DFT results

According to rSCAN, MgTaRuAu (F-43m) has an average volume per atom of 16.4 Å³ per atom.
According to r2SCAN+rVV10, tetragonal Cl4OTe (No. 87) has an average volume per atom of 23.5 Å³ per atom.
According to DFT-HSE06, tetragonal CCu3S4 (No. 121) (-1% [001] uniaxial strain) has an average volume per atom of 15.5 Å³ per atom.
At the DFT-HSE06 level, tetragonal CrTi2Zn (No. 123) shows an average volume per atom of 14.7 Å³ per atom.
According to DFT-PBEsol, orthorhombic AgLa2Pd2 (No. 65) has an average volume per atom of 23.5 Å³ per atom.
At the PET-MAD-S 1.6 (machine-learned potential) level, HfSn2TiS8 (C2/m) shows an average volume per atom of 22.7 Å³ per atom.
At the PET-OMat-S (machine-learned potential) level, monoclinic PdPt4 (No. 12) shows an average volume per atom of 15.5 Å³ per atom.
Measurements on C14H4S12 (P-1) at ambient pressure find a volume of 15.67 Å³/atom (292 K, diffraction). At the r2SCAN+D3(BJ) level, triclinic C14H4S12 (No. 2) (external pressure of 6 GPa) shows an average volume per atom of 12.2 Å³ per atom.
According to DFT-HSE06, tetragonal Ag5WZn4 (No. 123) has an average volume per atom of 15.9 Å³ per atom.
According to PET-OMAD-S (machine-learned potential), TlBi (I4/m) has an average volume per atom of 31.0 Å³ per atom.
Measurements on AgGaSe2 (I-42d) at ambient pressure find a volume of 24.26 Å³/atom (diffraction). According to DFT-PBEsol, chalcopyrite silver gallium selenide (No. 122) (external pressure of 1 GPa) has an average volume per atom of 23.9 Å³ per atom.
According to SevenNet-l3i5 (machine-learned potential), orthorhombic ordered PbS0.5Te0.5 (No. 26) has an average volume per atom of 34.0 Å³ per atom.
As measured, SnTe (Fm-3m) has a volume of 31.11 Å³/atom (diffraction). According to WC, SnTe (Pm-3m) has an average volume per atom of 27.7 Å³ per atom.
At the DFT-PBEsol level, tetragonal FeNi4Pt4Ru (No. 99) (ε_biax = +1.5% in the (110) plane) shows an average volume per atom of 12.9 Å³ per atom.
At the DFT-r2SCAN level, Nb11Ru (Immm) shows an average volume per atom of 17.5 Å³ per atom.
At the DFT-r2SCAN level, monoclinic Co3Ge2Ni3Si4 (No. 6) (external pressure of 4 GPa) shows an average volume per atom of 11.4 Å³ per atom.
According to BLYP+D3, trigonal Cd4O8SiSn (No. 156) has an average volume per atom of 14.9 Å³ per atom.
At the DFT-PBEsol level, hexagonal Al3CSc5 (No. 193) shows an average volume per atom of 19.1 Å³ per atom.
According to MACE-MPA-0 (machine-learned potential), rhombohedral Cl6In2KY (No. 146) has an average volume per atom of 35.2 Å³ per atom.
At the PET-OMAD-S (machine-learned potential) level, tetragonal Ba2CuPt3Sn4 (No. 115) (+1.5% [001] uniaxial strain) shows an average volume per atom of 23.6 Å³ per atom.
According to PET-OMat-S (machine-learned potential), rhombohedral ordered Si0.2Ge0.8 (No. 166) (external pressure of 1.5 GPa) has an average volume per atom of 22.6 Å³ per atom.
When unstrained Cu2ZnSnS4 (I-4) is measured, the volume is 20.02 Å³/atom (293 K, diffraction). At the DFT-HSE06 level, kesterite-type CZTS (-1.2% [110] uniaxial strain) shows an average volume per atom of 20.1 Å³ per atom.
At the DFT-r2SCAN level, Sn4Ge3Si3 (Imm2) (-1.5% biaxial strain in the (001) plane) shows an average volume per atom of 26.0 Å³ per atom.
According to DFT (LDA), hexagonal AlC2STi4 (No. 187) has an average volume per atom of 12.6 Å³ per atom.